We ran N12 on a (0001)-oriented surface of GeNiO₃ (space group R3̄) (9.1 Å film) and found that its calculated band gap Eg is 0.71 eV.
We ran GGA-PBEsol on Ag₂AuC₆Na₃ (space group C2/m) and found that its orientationally averaged effective hole mass (harmonic average) is 0.860 m_0, its isotropic shear modulus μ (Hill approximation) is 22.06 GPa, its Young's modulus (Voigt–Reuss–Hill average) is 56.82 GPa, its highest zone-center phonon frequency of the computed cell is 1988 cm^-1, its energy of mixing ΔE_mix (reference states: NaAgC₂ and NaAuC₂, both in space group P4/mmm) is -1.726 meV/atom and its ν (Hill average) is 0.288.
When an I dopant on a Te site (I_Te) (site 2 of 3) in Cd₂SeTe₃Zn₂ (space group P3m1) (1 in 12) is calculated with LDA, the calculated energy gap between occupied and unoccupied states is 0.000 eV.
When a (112̄0)-oriented surface of Co₆Pd (space group R3̄m) (5.0 Å film) is calculated with r²SCAN, the surface energy σ is 2.24 J m-2.
We ran r²SCAN+SOC on a (112̄0)-oriented surface of Ag₂BaIn₄Rh (space group R3̄m) (11.5 Å film) (remark: doubtful: it includes the strain energy of another functional's geometry) and found that its surface energy σ is 0.65 J m-2.
When a neutral Rb interstitial in RbNaPtF6 (space group P312) (27-atom cell) is calculated with r²SCAN, the net spin magnetization integrated over the cell is 1 μ_B and the highest spin moment of any atom is 0.222 μ_B.
We ran r²SCAN on a (100)-oriented surface of Hf₄Rh₃Zn (space group I4/mmm) (6.9 Å film) (remark: doubtful: the cells may differ in a second way, such as a distortion that only some of them made, so their differences needn't come from the stated change) and found that its surface energy σ is 1.64 J m-2.
In experiments on CdS (P63mc), the band gap is 2.58 eV (at 1.3 K). We ran HSE on cadmium sulfide (space group P4₂/mnm) and found that its calculated band gap Eg is 2.00 eV.
We ran r²SCAN+rVV10 on ordered Zr₀.₂₅Ti₀.₇₅N (space group I4/mmm) and found that its DOS within ~0.2 eV of EF is 0.410 states/eV per atom.
When O₄Sc₂Zn (space group R3m) is calculated with GGA-PBEsol, the calculated max. energy gap near EF is 3.452 eV and the calculated energy gap between occupied and unoccupied states is 3.452 eV.
When MgN₆Ti₅ (space group C2/m) is calculated with GGA-PBEsol, the heat of formation is -1.79 eV atom⁻¹.
We ran rev-vdW-DF2 on an I dopant on a S site (I_S) (site 1 of 2) in AsS₂SeSn₄ (space group P2/m) (1 in 8) and found that its DOS within ~0.4 eV of EF is 0.317 states/eV per atom.
When a free-standing 2D crystal of NiS₆Ta₂ (space group C2/m) (2 layers) is calculated with r²SCAN+rVV10, the calculated band gap Eg is 0.00 eV.
We ran r²SCAN on a (101̄0)-oriented surface of beta-strontium cyanamide (5.7 Å film) and found that its E_vac − E_VBM is 3.89 eV.
When MnFeGa (space group I4mm) is calculated with GGA-PBEsol (remark: without LO-TO splitting), the highest Γ-point phonon frequency is 300 cm^-1.
When a (110)-oriented surface of ordered Ta₀.₆Nb₀.₄W (space group P2/m) (9.5 Å film) is calculated with GGA-PBEsol (remark: doubtful), the DOS within ~0.2 eV of EF is 0.839 states/eV per atom.